Calculated properties

Calculations on Rh<sub>2</sub>YB<sub>2</sub>C (I4/mmm) (at 20 GPa) with HSE12 yield a volume of 11.2 Å³ per atom.
Calculations on BiLa<sub>4</sub>Mg<sub>4</sub>Sb<sub>3</sub>O<sub>2</sub> (Amm2) with r2SCAN+D3(BJ)-ATM yield a volume of 23.4 Å³ per atom.
In experiments on C2H8N4O3 (P21/c) at ambient pressure, the volume is 8.65 Å³/atom (293 K, diffraction). Calculations on C<sub>2</sub>H<sub>8</sub>N<sub>4</sub>O<sub>3</sub> (P2<sub>1</sub>/c) (at 2 GPa) with r2SCAN+D3(BJ) yield a volume of 7.7 Å³ per atom.
Calculations on Sn<sub>4</sub>CuPt<sub>3</sub>Ba<sub>2</sub> (P-4m2) with DFT-LDA yield a volume of 23.0 Å³ per atom.
Calculations on InAgTeSe (Cc) (P1 configuration, 67% heteroatomic pairs) with DFT (PBEsol) yield a volume of 30.1 Å³ per atom.
Calculations on Sn<sub>3</sub>CGe<sub>2</sub> (P-4m2) (+0.75% uniaxial strain parallel to [001]) with r2SCAN meta-GGA yield a volume of 24.1 Å³ per atom.
With rVV10, we obtain for C<sub>6</sub>H<sub>6</sub>In<sub>2</sub>F<sub>2</sub>O<sub>4</sub> (P-1) a volume of 10.9 Å³ per atom.
Calculations on ScLuSb (I4/mmm) with r2SCAN meta-GGA yield a volume of 24.5 Å³ per atom.
Experimentally, Na3P (P63/mmc) has a volume of 23.32 Å³/atom (165 K, diffraction). With MACE-MPA-0 (machine-learned potential), we obtain for Na<sub>3</sub>P (Pm-3m) a volume of 41.0 Å³ per atom.
Calculations on Ga2BN3 (Imm2) (at 10 GPa) with r2SCAN meta-GGA yield a volume of 9.0 Å³ per atom.
With r2SCAN meta-GGA, we obtain for Sn2Cd3SeTe4 (I4mm) a volume of 28.8 Å³ per atom.
Calculations on ZnLu<sub>2</sub>Si<sub>2</sub> (Immm) with DFT (PBEsol) yield a volume of 18.3 Å³ per atom.
With DFT (PBEsol), we obtain for Ca3Sc2O7 (I4/mmm) a volume of 13.4 Å³ per atom.
Calculations on Ni<sub>2</sub>CoGe (P4/mmm) with DFT (PBEsol) yield a volume of 10.9 Å³ per atom.
Calculations on Ni<sub>3</sub>CoNb<sub>4</sub>Ge<sub>4</sub> (I-42m) with DFT (PBEsol) yield a volume of 14.0 Å³ per atom.
With BEEF-vdW, we obtain for Pt<sub>3</sub>MnO<sub>8</sub> (R-3m) a volume of 12.9 Å³ per atom.
Calculations on Pb<sub>7</sub>SSe<sub>4</sub>Te<sub>2</sub> (R-3m) with MACE-MPA-0 (machine-learned potential) yield a volume of 31.2 Å³ per atom.
With DFT-LDA, we obtain for Sb<sub>4</sub>Te<sub>3</sub> (R-3m) (-4.5% uniaxial strain parallel to [11-20]) (remark: doubtful: it relaxed to a cell whose proportions differ from the given one's by over 8%) a volume of 30.4 Å³ per atom.
With EAM (force field), we obtain for Ti4Mo3 (C2/m) a volume of 16.8 Å³ per atom.
Calculations on C2HCl5 (Pnma) (+1.6% uniaxial strain along [001]) with r2SCAN+D4 yield a volume of 21.5 Å³ per atom.
With PET-OMat-S (machine-learned potential), we obtain for MoNb<sub>2</sub>O<sub>8</sub> (Cmm2) (at 2.5 GPa) a volume of 14.3 Å³ per atom.
Calculations on SnIn<sub>5</sub>Sb<sub>2</sub>AsTe (P1) with MACE-MPA-0 (machine-learned potential) yield a volume of 35.1 Å³ per atom.
Calculations on SnSbSe2 (P21/m) (-1% biaxial strain in the (001) plane) with SevenNet-l3i5 (machine-learned potential) yield a volume of 28.4 Å³ per atom.
With GFN1-xTB (tight binding), we obtain for ZrTi7N4 (Amm2) a volume of 12.4 Å³ per atom.